Calculated properties

compound	symmetry	system	expt.	functional	remark	magnetization M [μB/atom]
Tl2FeF4	P4122	-	-	PBE+U	-	0.00
Cu₃Co	P6₃/mmc, no. 194	-	-	DFT (LDA)	-	0.33
FeCu₂SSe₂	P3m1, no. 156	-	-	DFT (r2SCAN)	-	0.44
MgCoTe2	P-4m2	-	-	hybrid DFT (HSE06)	not the ground state; doubtful	0.75
CaIrO3	Cmcm	-	saturation moment per atom = 0.008 μB (polycrystal, 5 K, SQUID magnetometry)	DFT (r2SCAN)	-	0.20
ScCuMn2S4	P4/mmm	-	-	DFT-PBEsol	-	0.32
Fe4Co3Ni	Cmmm	+1.5% uniaxial strain along [010]	-	DFT (r2SCAN)	-	2.29
V₂CaO₄	Pnma, no. 62	-	-	DFT (r2SCAN)	-	0.00
MnLiAsO₄	I4̄, no. 82	-	-	mBJ	-	0.71
Ni₅Pt₄Fe₂Mn	Pmmm, no. 47	-	-	DFT-PBEsol	-	1.19
szomolnokite (H₂FeSO₅)	-	shear strain of +2.25% between the [100] and [010] directions	-	DFT-PBEsol	not the ground state	0.44
Ni₄PdPtFe₂	Pmmm, no. 47	-	-	DFT-PBEsol	-	1.17